GGA-PBE predicts that a (100)-oriented AsBeLi surface (No. 129) (14.9 Å thick) has an ionization potential (IP) of 4.12 eV.
GGA-PBEsol gives the (11-20) surface of Li4Cu2AgAl (R-3m) (10.6 Å film) a near-Fermi-level density of states (DOS, window half-width ≈ 0.2 eV) of 0.401 states/eV per atom.
GGA-PBEsol predicts that a (101̄0)-oriented Au₃Ga₄In₂ surface (No. 164) (7.7 Å thick) has a mean nearest-neighbour distance of 2.620 Å, a slab thickness between the outermost nuclei of 6.576 Å and a minimum interatomic distance of 2.545 Å.
LDA predicts that a neutral missing tungsten atom (V_W) (next to 6 Se) in SSe₃W₂ (No. 156) (24-atom host supercell) has a total magnetic moment per cell of 0.094 μB and a largest local spin magnetic moment μ_spin of 0.007 μB.
GGA-PBE gives the (100) surface of D022 VAl3 (I4/mmm) (9.4 Å film) a near-Fermi-level density of states (DOS, window half-width ≈ 0.2 eV) of 0.644 states/eV per atom.
GGA-PBE gives a two-dimensional structure of PdPtS₄ an electron affinity χ of 5.11 eV.
optB86b-vdW gives Mg₂S₃Sn (No. 71) (remark: doubtful: it includes the strain energy of another functional's geometry) a ΔH_f of -1.21 eV per atom.
GGA-PBEsol predicts that Al₃GaIn₂N₄P₂ (No. 1) (remark: doubtful: it includes the strain energy of another functional's geometry) has a ΔH_f of -0.55 eV per atom.
LAK gives tin substituting for germanium (Sn_Ge) in GeSi₇ (No. 156) (1 in every 4 substituted) (remark: doubtful: it includes the strain energy of another functional's geometry) a ΔE_sub of 0.89 eV.
MACE-MPA-0+D3(BJ) (machine-learned potential) predicts that a (110)-oriented zinc-blende aluminium antimonide surface (15.2 Å thick) has a surface energy per unit area of 0.74 J/m².
GGA-PBE predicts that the (001) surface of B20 CoSi (P213) (8.9 Å film) has a surface energy per unit area of 1.91 J/m².
SevenNet-0+D3(BJ) (machine-learned potential) gives AlCl₆Cs₂In (No. 225) a volume of 30.7 A^3/atom.
GGA-PBE predicts that a two-dimensional structure of CdI2-type vanadium(IV) telluride (number of layers: 1) has a near-Fermi-level density of states (DOS, window half-width ≈ 0.2 eV) of 0.613 states/eV per atom, a spin polarisation of the electronic states near the Fermi level of -16.79 % and a largest local spin magnetic moment μ_spin of 0.716 μB.
PET-OMat-S+D3(BJ) (machine-learned potential) gives gallium substituting for hafnium (Ga_Hf) in HfO₄Ti (No. 216) (1 in every 4 substituted) a ΔE_sub of 6.75 eV.
vdW-DF-cx predicts that the (100) surface of PtNiGe2 (Pmn21) (7.2 Å film) (remark: doubtful: it includes the strain energy of another functional's geometry) has a surface energy per unit area of 1.63 J/m².
GGA-PBE predicts that a (112̄0)-oriented wurtzite boron monophosphide surface (4.8 Å thick) has a surface energy per unit area of 1.71 J/m².
rVV10 gives Bi substituting for Sn in a sheet of SnSb2Te4 (under +1% of biaxial strain in its plane, 1 in 4) (remark: doubtful: it includes the strain energy of another functional's geometry) a ΔE_sub of 0.83 eV.
GGA-PBE predicts that CuP₂ (copper diphosphide) (No. 14) has a lattice parameter along the a axis of 5.826 Å, a b-axis lattice constant of 4.846 Å and a unit cell dimension c of 7.570 Å. Experimentally, CuP2 (P21/c) has a = 5.8, b = 4.806, c = 7.526 Å (X-ray diffraction, on the paper's own axes).
MACE-MPA-0 (machine-learned potential) predicts that GePt₄Si₃ (No. 6) has a ΔH_f of -0.64 eV per atom.
GGA-PBE gives the (001) surface of Sc2InN3 (Immm) (14.5 Å film) a mean nearest-neighbour distance of 2.189 Å, a slab thickness between the outermost nuclei of 12.98 Å and a minimum interatomic distance of 2.130 Å.
r²SCAN predicts that HgMg₄S₄Se₂Zn (No. 8) has a lattice parameter along the a axis of 21.25 Å, a b-axis lattice constant of 4.067 Å and a unit cell dimension c of 6.604 Å.
GGA-PBE predicts that fluorine substituting for oxygen (F_O) in WO₃ (tungstic oxide) (No. 221) (1 in every 24 substituted) (remark: doubtful: it includes the strain energy of another functional's geometry) has a ΔE_sub of -1.58 eV.
LDA gives a two-dimensional structure of monoclinic germanium monoarsenide (number of layers: 1) a CBM effective mass of 0.15 m_e.
PET-OMat-S (machine-learned potential) predicts that Mo₃W (No. 67) (remark: without LO-TO splitting) has a highest phonon wavenumber at q = 0 (without LO–TO splitting) of 249 1/cm.